SrAl2S4 in I422 (+1.6% biaxial strain in the (110) plane) was studied in HSE06 hybrid DFT, where its average volume per atom equals 24 A^3/atom.
Within WC, TiNbAl6 in P4/mmm is found to have an average volume per atom of 16 A^3/atom.
Within DFT (PBEsol), rhombohedral InAlZnO4 in R3m, rhombohedral is found to have an average volume per atom of 11 A^3/atom.
Within DFT (PBEsol), trigonal Al3BN2As2 in P3m1, trigonal is found to have an average volume per atom of 14 A^3/atom.
θ-MnN in I4/mmm, tetragonal (under biaxial strain of +1.6% in the (001) plane) was studied in HSE06 hybrid DFT, where its average volume per atom equals 10 A^3/atom.
tetragonal NbAl3 in P4/mmm, tetragonal was studied in r2SCAN meta-GGA, where its average volume per atom equals 16 A^3/atom.
rhombohedral Ba3Sc4O9 in R-3, rhombohedral was studied in r2SCAN meta-GGA, where its average volume per atom equals 14 A^3/atom.
orthorhombic Cd2OSe in Pnma, orthorhombic was studied in HSE06 hybrid DFT, where its average volume per atom equals 20 A^3/atom.
HfV2C in Cmmm was studied in MACE-MPA-0 (machine-learned potential), where its average volume per atom equals 14 A^3/atom.
Within TM, orthorhombic Ta3P5 in Cmcm, orthorhombic (under biaxial strain of -1.5% in the (010) plane) is found to have an average volume per atom of 17 A^3/atom.
orthorhombic Al2B3As3Sb2 in Imm2, orthorhombic (external pressure of 4 GPa) was studied in HISS, where its average volume per atom equals 18 A^3/atom.
tetragonal Pt2CuAg5 in I4/mmm, tetragonal was studied in PET-OMAD-S (machine-learned potential), where its average volume per atom equals 16 A^3/atom.
tetragonal TaNb2Mo5 in I4/mmm, tetragonal was studied in r2SCAN+SOC, where its average volume per atom equals 16 A^3/atom.
Within DFT-LDA, orthorhombic CsRb2MgI5 in Immm, orthorhombic is found to have an average volume per atom of 43 A^3/atom.
Within mBEEF, tetragonal BaRuAs in P4/nmm, tetragonal is found to have an average volume per atom of 29 A^3/atom.
SnGeSTe in R3m was studied in r2SCAN meta-GGA, where its average volume per atom equals 27 A^3/atom.
Within DFT-LDA, orthorhombic Pb2SeTe in Pmm2, orthorhombic is found to have an average volume per atom of 30 A^3/atom.
KLi2As in Pmmn was studied in DFT-LDA, where its average volume per atom equals 22 A^3/atom.
Within r2SCAN meta-GGA, monoclinic Al2TeSe in C2, monoclinic is found to have an average volume per atom of 23 A^3/atom.
In experiments on unstrained MnO (Fm-3m), the volume is 10.98 Å³/atom (diffraction). orthorhombic MnO in Cmc21, orthorhombic (under biaxial strain of -1% in the (001) plane) was studied in r2SCAN meta-GGA, where its average volume per atom equals 13 A^3/atom.
Within DFT (PBEsol), rhombohedral BaCaBiPO6 in R3, rhombohedral is found to have an average volume per atom of 13 A^3/atom.
Within DFT (PBEsol), orthorhombic IrAsTe in Pca21, orthorhombic is found to have an average volume per atom of 20 A^3/atom.
Within GFN1-xTB (tight binding), trigonal Sn6SiC in P3m1, trigonal (under biaxial strain of +1.5% in the (0001) plane) is found to have an average volume per atom of 27 A^3/atom.
Within r2SCAN meta-GGA, orthorhombic NiZnGa in Pmmm, orthorhombic is found to have an average volume per atom of 15 A^3/atom.